{"compound": "Nb2Cr3Si", "space_group": "P63/mmc", "system": "Ta_Nb, doped with 25% tantalum", "method": "DFT (r2SCAN)", "lattice parameter a [Å]": 4.831, "c [Å]": 8.107, "average distance from the impurity site to the 16 nearest atoms [Å]": 2.885, "volume change per atom [%]": -0.196}
{"compound": "HfZrAg", "space_group": "P4/mmm", "method": "DFT (r2SCAN)", "lattice parameter a [Å]": 3.235, "c [Å]": 11.97, "calculated density [g/cc]": 10.01, "mean NN distance [Å]": 3.012, "smallest interatomic separation [Å]": 2.993}
{"compound": "Hg2Zn2STe3", "space_group": "Cm", "method": "DFT (r2SCAN)", "lattice parameter a [Å]": 16.19, "lattice parameter b [Å]": 4.370, "c [Å]": 7.528}
{"compound": "Hf3Zr2S9Se", "space_group": "P3m1", "system": "P_S (site 7 of 9), 1 in every 27 substituted", "method": "r²SCAN+D3(BJ)", "lattice parameter a [Å]": 3.663, "c [Å]": 29.32, "average distance from the impurity site to the 3 nearest atoms [Å]": 2.573, "volume change per atom [%]": -0.273}
{"compound": "Ti3SiO8", "space_group": "P2/m", "method": "DFT (r2SCAN)", "lattice parameter a [Å]": 4.488, "lattice parameter b [Å]": 2.880, "c [Å]": 9.048}
{"compound": "chalcopyrite CuGaTe2", "system": "Al_Ga, 1 in every 10 substituted", "method": "DFT (r2SCAN)", "lattice parameter a [Å]": 6.033, "c [Å]": 12.02, "average distance from the impurity site to the 4 nearest atoms [Å]": 2.641, "volume change per atom [%]": 0.051}
{"compound": "Hg2Zn2S3Se", "space_group": "Cm", "method": "hybrid DFT (HSE06)", "lattice parameter a [Å]": 15.02, "lattice parameter b [Å]": 4.044, "c [Å]": 7.037, "calculated density [g/cc]": 6.210, "mean NN distance [Å]": 2.420, "conventional unit cell angle β [°]": 117.7}
{"compound": "InNiO3", "space_group": "R3c", "system": "Sn_Ni, 1 in every 8 substituted", "method": "DFT-PBEsol", "lattice parameter a [Å]": 5.240, "c [Å]": 13.57, "average distance from the impurity site to the 6 nearest atoms [Å]": 2.059, "volume change per atom [%]": 3.636}
{"compound": "UMnO4", "space_group": "Imma", "method": "DFT-PBEsol", "lattice parameter a [Å]": 6.591, "lattice parameter b [Å]": 6.883, "c [Å]": 6.483, "measured": "a = 6.645, b = 6.983, c = 6.749 Å (on the paper's own axes)"}
{"compound": "YAlGeO5", "space_group": "Pbam", "system": "F substituting for O (next to 2 Ge), 1 in 20", "method": "DFT (r2SCAN)", "lattice parameter a [Å]": 7.228, "lattice parameter b [Å]": 8.418, "c [Å]": 5.677, "average distance from the impurity site to the 2 nearest atoms [Å]": 2.215, "volume change per atom [%]": 1.985}
{"compound": "MnPt4Co5", "space_group": "P4/m", "method": "DFT-PBEsol", "lattice parameter a [Å]": 5.882, "c [Å]": 3.657, "calculated density [g/cc]": 14.83, "mean NN distance [Å]": 2.591, "mean Co–neighbor distance (12 nearest neighbors) [Å]": 2.616}
{"compound": "InGa5P6", "space_group": "Pmm2", "method": "DFT-PBEsol", "lattice parameter a [Å]": 3.891, "lattice parameter b [Å]": 11.70, "c [Å]": 5.503}
{"compound": "wurtzite CdTe", "space_group": "P63mc", "system": "Ta substituting for Cd, 1 in 18", "method": "DFT (r2SCAN)", "lattice parameter a [Å]": 4.640, "c [Å]": 7.584, "average distance from the impurity site to the 4 nearest atoms [Å]": 2.749, "volume change per atom [%]": 0.192}
{"compound": "Sr2Ag2In", "system": "(101)-cut slab, ~9 Å thick, indexed on the ordered crystal's axes", "method": "DFT-PBEsol", "lattice parameter a [Å]": 8.045, "lattice parameter b [Å]": 9.110, "mean NN distance [Å]": 2.931, "thickness between the outermost atoms [Å]": 8.869}
{"compound": "CaAuZn2Ge", "space_group": "I4mm", "method": "DFT (r2SCAN)", "lattice parameter a [Å]": 4.157, "c [Å]": 11.15}
{"compound": "Cd6SSe4Te", "space_group": "P1", "system": "Al substituting for Cd (next to 1 S, 2 Se and 1 Te), 1 in 18", "method": "DFT (r2SCAN)", "lattice parameter a [Å]": 6.149, "lattice parameter b [Å]": 7.542, "c [Å]": 8.714, "average distance from the impurity site to the 4 nearest atoms [Å]": 2.450, "volume change per atom [%]": -0.211}
{"compound": "ReO3-type WO3", "method": "DFT (r2SCAN)", "lattice parameter a [Å]": 3.808, "calculated density [g/cc]": 6.973, "mean NN distance [Å]": 1.904, "mean O–neighbor distance (2 nearest neighbors) [Å]": 1.904, "measured": "a = 3.772 Å (powder); WO3 (P21/c): density 7.16 g/cm³ (specific gravity)"}
{"compound": "KTaO3", "space_group": "P4mm", "method": "DFT-PBEsol", "lattice parameter a [Å]": 3.985, "c [Å]": 3.985, "calculated density [g/cc]": 7.033, "mean NN distance [Å]": 2.152, "mean Ta–neighbor distance (6 nearest neighbors) [Å]": 1.993, "measured": "KTaO3 (cubic perovskite, Pm-3m): density 7.012 g/cm³"}
{"compound": "WNi4", "space_group": "C2/m", "method": "DFT (r2SCAN)", "lattice parameter a [Å]": 4.417, "lattice parameter b [Å]": 2.647, "c [Å]": 10.29, "calculated density [g/cc]": 11.65, "mean NN distance [Å]": 2.482, "mean W–neighbor distance (12 nearest neighbors) [Å]": 2.619}
{"compound": "Ba5Sr4Mg", "space_group": "P4/mmm", "method": "DFT (r2SCAN)", "lattice parameter a [Å]": 4.454, "c [Å]": 29.26, "calculated density [g/cc]": 3.036, "mean NN distance [Å]": 4.237, "smallest interatomic separation [Å]": 3.766}
{"compound": "MoNiAl10", "space_group": "R-3", "system": "Pd_Ni, 1 in every 4 substituted", "method": "DFT (r2SCAN)", "lattice parameter a [Å]": 4.904, "c [Å]": 26.03, "average distance from the impurity site to the 12 nearest atoms [Å]": 2.792, "volume change per atom [%]": 0.708}
{"compound": "UCdO4", "space_group": "R-3m", "method": "DFT-PBEsol", "lattice parameter a [Å]": 3.810, "c [Å]": 17.77, "measured": "a = 3.864, c = 17.46 Å (α, powder diffraction)"}
{"compound": "BaCuAsS4", "space_group": "I-4", "system": "Se_S, doped with 25% selenium", "method": "DFT (r2SCAN)", "lattice parameter a [Å]": 6.976, "c [Å]": 8.060, "average distance from the impurity site to the 2 nearest atoms [Å]": 2.398, "volume change per atom [%]": 3.538}
{"compound": "AuAg2", "space_group": "Fddd", "system": "Cd_Ag (next to 8 Ag and 4 Au), 1 in every 16 substituted", "method": "DFT (r2SCAN)", "lattice parameter a [Å]": 5.881, "lattice parameter b [Å]": 5.888, "c [Å]": 24.21, "average distance from the impurity site to the 12 nearest atoms [Å]": 2.921, "volume change per atom [%]": 0.557}